Calculated properties

With PBEsol, we obtain for SrCaMg₄O₆ (space group #12) (biaxial ε∥ = +1.5%, (001) plane) an atomic volume of 12.0 Å³ per atom.
With LDA, we obtain for Rb₃TeO₃F₃ (space group #146) an atomic volume of 17.8 Å³ per atom.
With r2SCAN+rVV10, we obtain for NiRuAl₃ (space group #65) an atomic volume of 13.0 Å³ per atom.
With MACE-MPA-0 (machine-learned potential), we obtain for Zr₃Ti₃Ir₂ (space group #155) an atomic volume of 18.1 Å³ per atom.
Experimentally, TiAl2 (Cmmm) has a volume of 16.09 Å³/atom (diffraction). Calculations on HfGa2-type TiAl₂ with EAM (force field) yield an atomic volume of 16.6 Å³ per atom.
Calculations on Zr₃Co₄Ge₂Si₂ (space group #71) with r2SCAN+rVV10 yield an atomic volume of 14.2 Å³ per atom.
In experiments on K2TaCl6 (Fm-3m), the volume is 27.72 Å³/atom (293 K, diffraction). Calculations on K2TaCl6 (space group Fm-3m) with PBEsol yield an atomic volume of 25.7 Å³ per atom.
Experiment gives C18H10Cl2N2O4 (P21/c) a volume of 10.73 Å³/atom (300 K, diffraction). Calculations on C₁₈H₁₀Cl₂N₂O₄ (space group #14) with rVV10 (remark: doubtful: the cell isn't fully relaxed) yield an atomic volume of 10.1 Å³ per atom.
Calculations on Y₂Sb (space group #129) with r2SCAN yield an atomic volume of 28.3 Å³ per atom.
Calculations on Co6PtPd (space group P4/mmm) with PBEsol yield an atomic volume of 11.6 Å³ per atom.
Calculations on Ba₂HgSe₂F₂ (space group #115) with WC yield an atomic volume of 24.5 Å³ per atom.
Calculations on HfZr2S3Te3 (space group Cm) (+2.4% biaxial strain in the (001) plane) with rev-vdW-DF2 yield an atomic volume of 27.3 Å³ per atom.
Experiment gives SiC (P3m1) a volume of 10.34 Å³/atom (diffraction). With r2SCAN, we obtain for 33R-carborundum an atomic volume of 10.3 Å³ per atom.
Calculations on Mg3Y3CuSi2 (space group P-62m) with r2SCAN-L yield an atomic volume of 20.9 Å³ per atom.
Calculations on Hg2ZnTe3 (space group Immm) with r2SCAN+rVV10 yield an atomic volume of 26.2 Å³ per atom.
Calculations on V2OF5 (space group C2) (-2.4% biaxial strain in the (001) plane) with SevenNet-l3i5 (machine-learned potential) yield an atomic volume of 13.3 Å³ per atom.
In the lab, C16H6S6 (C2/c) at ambient pressure shows a volume of 12.73 Å³/atom (160 K, diffraction). With r2SCAN+D4, we obtain for C₁₆H₆S₆ (space group #15) (pressure: 2 GPa) an atomic volume of 11.4 Å³ per atom.
Calculations on La₂Ir₃CuGa₄ (space group #115) (biaxial ε∥ = +2%, (110) plane) with HSEsol yield an atomic volume of 18.5 Å³ per atom.
With r2SCAN, we obtain for Zn₈S₆TeSe (space group #6) an atomic volume of 20.9 Å³ per atom.
Calculations on Sn₂Pb₃Se₃Te₂ (space group #166) with PET-MAD-S 1.6 (machine-learned potential) yield an atomic volume of 30.9 Å³ per atom.
With HSE06+D3(BJ), we obtain for BiAsTe3 (space group C2/m) an atomic volume of 29.7 Å³ per atom.
With r2SCAN, we obtain for Cd₃ZnSeTe₃ (space group #156) an atomic volume of 32.0 Å³ per atom.
Calculations on TaMoAsP (space group #44) with PBEsol yield an atomic volume of 15.6 Å³ per atom.
With SevenNet-l3i5 (machine-learned potential), we obtain for CoTi3Cu4 (space group P4mm) an atomic volume of 13.3 Å³ per atom.
With GFN1-xTB (tight binding), we obtain for InAl₃PAs₃ (space group #156) an atomic volume of 22.6 Å³ per atom.
With PBEsol, we obtain for MnFeCo₂Ge₂ (space group #26) an atomic volume of 12.0 Å³ per atom.
Calculations on W₇Co₆ (space group #166) (biaxial ε∥ = +1.2%, (10-10) plane) with EAM (force field) yield an atomic volume of 14.4 Å³ per atom.
As measured, CaSn3 (Pm-3m) has a volume of 26.49 Å³/atom (diffraction). Calculations on CaSn₃ (space group #221) with PBEsol yield an atomic volume of 25.8 Å³ per atom.
Calculations on AuSi (space group #194) with r2SCAN+SOC yield an atomic volume of 17.7 Å³ per atom.
With r2SCAN, we obtain for Mo₃Ru₄Co (space group #35) an atomic volume of 14.0 Å³ per atom.
Calculations on AgSn₂Se₃ (space group #71) (biaxial ε∥ = -2%, (001) plane) with SevenNet-0 (machine-learned potential) yield an atomic volume of 24.6 Å³ per atom.
Calculations on Ru7Al3 (space group C2/m) (at 2 GPa) with r2SCAN yield an atomic volume of 13.5 Å³ per atom.